Calculated properties

| Compound | Symmetry | Case | Theory | Remark | Volume [Å³ per atom] | experiment |
|---|---|---|---|---|---|---|
| rhombohedral antimony selenide | - | - | PET-OMat-S+D3(BJ) (machine-learned potential) | - | 26.5 | Sb2Se3 (Pnma): volume = 26.92 Å³/atom (diffraction) |
| Sn₃Si₂ | R3m, no. 160 | - | GGA-PBE | - | 29.6 | - |
| WSSe | R3m, no. 160 | - | GFN1-xTB (tight binding) | - | 17.5 | - |
| Ge₇Si₉ | Pm, no. 6 | - | GGA-PBEsol | - | 21.3 | - |
| LiCuO₂ | Cmcm, no. 63 | - | GGA-PBEsol | - | 10.4 | - |
| MgCdTe₂ | R3m, no. 160 | - | PET-OMat-S (machine-learned potential) | - | 35.4 | - |
| Na₄LiBr₅ | I4/mmm, no. 139 | - | PET-MAD-S 1.6 (machine-learned potential) | - | 25.3 | - |
| zirconium monogermanide | Pnma, no. 62 | - | GGA-PBEsol | - | 18.3 | - |
| zinc-blende SiSn | - | - | PET-MAD-S 1.6 (machine-learned potential) | - | 27.4 | - |
| InGaAl₂As₃Sb | P2₁, no. 4 | P = 4.5 GPa | GGA-PBEsol | - | 23.9 | - |
| lithium | Fm-3m, no. 225 | - | GGA-PBE | - | 20.2 | volume = 21.35 Å³/atom (diffraction) |
| rubidium trisulfide | Cmc2₁, no. 36 | - | GGA-PBEsol | - | 29.2 | volume = 30.28 Å³/atom (diffraction) |
| CdSnO3 | C2/m | -2% biaxial strain in the (010) plane | GGA-PBE | - | 14.2 | - |
| zinc-blende aluminum phosphide | F-43m, no. 216 | ε_biax = +2.4% in the (110) plane | PET-MAD-S 1.6 (machine-learned potential) | - | 21.3 | - |
| In2S3 | I41/amd | -1% biaxial strain in the (001) plane | DFT-LDA | - | 22.9 | unstrained In2S3 (I41/amd): volume = 23.49 Å³/atom (293 K, diffraction) |
| skutterudite CeRu₄P₁₂ | - | P = 8 GPa | DFT-LDA | - | 14.3 | - |
| InGaAlAs₃ | P3m1, no. 156 | - | PET-MAD-S 1.6 (machine-learned potential) | - | 24.7 | - |
| Al₃In | I4/mmm, no. 139 | ε_biax = +2% in the (001) plane | r²SCAN | doubtful: the k-mesh, or the interpolation on it, may be too coarse | 18.8 | - |
| NiCuAl₂ | P4/mmm, no. 123 | - | GGA-PBEsol | - | 12.3 | - |
| Cd2SeTe | R3m | -3% biaxial strain in the (0001) plane | vdW-DF2 | - | 35.0 | - |
| tetragonal barium titanate | P4mm, no. 99 | ε_biax = +1.6% in the (110) plane | GGA-PBE | - | 13.7 | unstrained BaTiO3 (P4mm): volume = 12.85 Å³/atom (diffraction) |
| molybdenite (molybdenum disulfide) | P6₃/mmc, no. 194 | P = 1 GPa | GFN1-xTB (tight binding) | doubtful: it relaxed to a cell whose proportions differ from the given one's by over 8% | 17.6 | MoS2 (P63/mmc) at ambient pressure: volume = 17.86 Å³/atom (diffraction) |
| CaAl2Si2-type BaCd₂As₂ | P-3m1, no. 164 | - | MACE-MPA-0 (machine-learned potential) | - | 28.3 | - |
| W4S3Se5 | Cm | +0.75% biaxial strain in the (100) plane | GFN1-xTB (tight binding) | - | 18.3 | - |